Calculated properties

Fe-Co-Ir compound FeCo$_2$Ir$_5$ [No. 12]
functional: r2SCAN
E$_{compound}$ − E$_{competing}$ phases: 43 meV per atom
electronic density of states at the Fermi level N(E$_F$): 0.89 per eV per atom

potassium beryllium hydride (K$_3$BeH$_5$) [No. 62]
functional: r2SCAN+rVV10
volume: 16 Å3/atom

scandium zirconium cobalt silicide (ScZrCoSi$_2$) [No. 12]
functional: r2SCAN
density ρ: 5.25 g/cm³
E$_{coh}$: 5.62 eV per atom
electronic density of states at the Fermi level N(E$_F$): 0.433 per eV per atom

Mn$_2$TeSe [No. 160]
functional: r2SCAN
volume: 28 Å3/atom

Li$_2$ZnSiS$_4$ [No. 82]
functional: r2SCAN
net magnetic moment μ: 0.0 μB/atom

Li$_2$NbSe$_2$Br [No. 166]
functional: HSE06+D3
E$_f$: -1.4 eV per atom

strontium lanthanum indium selenide (Sr$_2$LaInSe$_4$) [No. 65]
functional: r2SCAN+rVV10
net magnetic moment μ: 0.0 μB/atom

Sr$_2$NiO$_2$Cl$_2$ [No. 139]
functional: r2SCAN
density ρ: 4.53 g/cm³
E$_{compound}$ − E$_{competing}$ phases: 12 meV per atom
E$_{coh}$: 4.79 eV per atom

thallium nickel sulfide (TlNi$_2$S$_2$) [No. 139]
functional: r2SCAN
volume: 18 Å3/atom
measured: volume 18.36 Å³/atom (diffraction)

lithium cobalt iron oxide (Li$_4$CoFe$_3$O$_8$) [No. 1], transition: Curie
functional: r2SCAN disordered spins
T$_C$^MFA (disordered spins): 1287 K

CH3SCl3 [P-1]
functional: r2SCAN+D4
density ρ: 1.90 g/cm³
E$_{compound}$ − E$_{competing}$ phases: 180 meV per atom

PCl3 [Pnma]
functional: r2SCAN+rVV10
volume: 27 Å3/atom

barium beryllium nitride (BaBe$_2$N$_2$) [No. 140]
functional: diffusion Monte Carlo on cohesion (with LDA's fixed nodes, against r2SCAN+rVV10)
DMC correction to the cohesive energy: -0.27 eV per atom

K-Li-Bi compound K$_2$LiBi [No. 194]
functional: PBE
computed band gap: 0.1 eV

cesium thallium lutetium fluoride (CsTlLuF$_5$) [No. 2]
functional: PBE
E$_{compound}$ − E$_{competing}$ phases: 24 meV per atom

Bi3IrRh2Hf3 [I-4m2]
functional: PBE
E$_f$: -0.6 eV per atom

lithium cobalt fluoride (LiCoF$_6$) [No. 148]
functional: r2SCAN+U
largest local moment: 1.51 Bohr magnetons
magnetic polarization J: 0.00 T
energy change from FM to the most stable non-FM ordering: -1 meV per magnetic atom

sodium tungsten oxide (Na$_4$WO$_5$) [No. 87], NSP calculation
functional: r2SCAN
E$_f$: -2.1 eV per atom

lithium calcium titanium fluoride (LiCaTiF$_6$) [No. 163]
functional: r2SCAN
E$_f$: -3.7 eV per atom

cesium thorium uranium oxide (Cs$_2$ThU$_3$O$_{12}$) [No. 69]
functional: r2SCAN
volume: 18 Å3/atom

titanium cobalt nickel silicide (Ti$_6$Co$_8$Ni$_8$Si$_7$) [No. 225]
functional: r2SCAN
largest local moment: 0.54 Bohr magnetons
energy change from FM to the most stable non-FM ordering: -7.5 meV per magnetic atom

barium hafnium molybdenum oxide (Ba$_2$HfMoO$_6$) [No. 139]
functional: r2SCAN+U
density ρ: 7.59 g/cm³

dysprosium cobalt chromium oxide (Dy$_2$CoCrO$_6$) [No. 14]
functional: r2SCAN
E$_{compound}$ − E$_{competing}$ phases: 0 meV per atom

Si2P3H5 [R3]
functional: r2SCAN
E$_f$: 0.0 eV per atom

yttrium manganese oxide (Y$_2$MnO$_4$) [No. 55]
functional: r2SCAN
density ρ: 5.52 g/cm³
E$_{compound}$ − E$_{competing}$ phases: 144 meV per atom
E$_{coh}$: 6.43 eV per atom

BaSb$_2$O$_6$ [No. 162]
functional: HSE06
computed direct band gap: 4.94 eV

Tl3HgNbO5 [Cm]
functional: r2SCAN+rVV10
density ρ: 9.45 g/cm³
E$_{compound}$ − E$_{competing}$ phases: 67 meV per atom
E$_{coh}$: 4.32 eV per atom

La$_2$AlO$_3$N [No. 63], NSP calculation
functional: r2SCANh
computed direct band gap: 2.00 eV
density ρ: 6.72 g/cm³

platinum palladium silicide (Pt$_2$PdSi) [No. 62]
functional: PBE
volume: 15 Å3/atom

UOs2Si2 [I4/mmm]
functional: PBE
largest local moment: 1.66 Bohr magnetons
magnetic polarization J: 0.00 T
unsigned degree of spin polarisation at E$_F$: 0.0 %
energy change from FM to the most stable non-FM ordering: -23 meV per magnetic atom

Li2B4O7 [I41cd]
functional: r2SCAN
computed direct band gap: 6.64 eV
measured: optical gap 7.3 eV (absorption edge)

thallium gold telluride (Tl$_3$Au$_4$Te$_3$) [No. 2]
functional: PBEsol
density ρ: 10.69 g/cm³
electronic density of states at the Fermi level N(E$_F$): 0.20 per eV per atom